formula	symmetry	system	experiment	theory	remark	result
Ga3AlO6	Cm	-1% biaxial strain in the (001) plane	-	DFT-PBEsol	-	CBM effective mass 0.28 m_e
Ba3AlAs3	Cmce, #64	+1.5% shear strain between [010] and [001]	-	DFT-PBE	-	m_h* (harmonic average over directions) 0.819 m_e; E_strained − E_unstrained 0.455 meV/atom; τ 0.280 GPa
ordered LiCl0.75Br0.25	Cmmm, #65	-	-	vdW-DF2	without LO-TO splitting	ω_max(Γ) 405 cm⁻¹
indium monotelluride	P63/mmc, #194	-	InTe (P63/mmc): band gap 1.8 eV (film, 2 layers, scanning tunnelling spectroscopy)	PBE+D3	-	computed direct band gap 0.220 eV
Ag2HfWS6	R3, #146	-	-	DFT (r2SCAN)	-	m_h* (harmonic average over directions) 0.794 m_e
SnSe	-	sheet, -1% biaxial strain in its plane	-	revPBE	doubtful	CBM effective mass 0.15 m_e
EuAgO2	R-3m, #166	-	-	DFT-PBE	-	electronic DOS in a window of about ±0.2 eV centered on the Fermi energy 1.014 states/eV per atom; mean Fermi speed 0.870 10⁵ m/s; spin polarisation in the vicinity of the Fermi level 100 %; maximum site-projected spin moment 6.050 μ_B
Ru2Rh	C2/c, #15	+2.4% uniaxial strain along [001], other dimensions held	-	DFT (r2SCAN)	-	computed E_gap 0.0 eV
K2Zn6O7	P42/mnm, #136	-	K2Zn6O7 (P42nm): volume 13.20 Å³/atom (diffraction)	SevenNet-l3i5 (machine-learned potential)	-	volume 14 Å³/atom
silver chromium diselenide	R3m, #160	+3% biaxial strain in the (11-20) plane	unstrained AgCrSe2 (R3m): volume 20.74 Å³/atom (300 K, diffraction)	PET-OMat-S (machine-learned potential)	-	volume 22 Å³/atom
CoPt2NiGe4	Pm, #6	-0.8% uniaxial strain along [100]	-	vdW-DF-C09	-	electronic DOS in a window of about ±0.2 eV centered on the Fermi energy 0.378 states/eV per atom; E_strained − E_unstrained 0.356 meV/atom; uniaxial stress (tension positive) -0.983 GPa
gallium phosphide	P63/mmc, #194	-	GaP (zincblende, F-43m): bulk modulus 88.7 GPa	MACE-MPA-0 (machine-learned potential)	-	bulk modulus 93 GPa
boron antimonide	-	two-dimensional crystal, +2% biaxial strain in its plane	-	DFT-PBEsol	-	computed E_gap 0.4 eV
SnSi2O6	C2, #5	-2.4% biaxial strain in the (001) plane, other dimensions held	-	rigid-ion Morse (force field)	doubtful: it relaxed to a cell whose proportions differ from the given one's by over 8%	E_strained − E_unstrained 3.362 meV/atom; mean in-plane normal stress in the tension-positive convention -1.562 GPa
HfTa3Cr2C6	C2, #5	spins alternating (001) planes	-	DFT-PBE	-	electronic DOS in a window of about ±0.4 eV centered on the Fermi energy 0.406 states/eV per atom; maximum site-projected spin moment 1.832 μ_B
BST50	Cm, #8	+4.5% biaxial strain in the (001) plane	Ba0.5Sr0.5TiO3 (alloy, Pm-3m): electronic permittivity 5.43 (298 K, square of refractive index, film deposited at 25% OMR, refractive index squared), refractive index 2.45 (film, at 470 nm, 298 K)	DFT (r2SCAN)	-	lowest optical-branch frequency at the BZ center (negative for an imaginary mode) 79.63 cm⁻¹; relative permittivity ε_r (electronic contribution, averaged over directions) 4.835; n_avg (long-wavelength limit, mean over directions) 2.199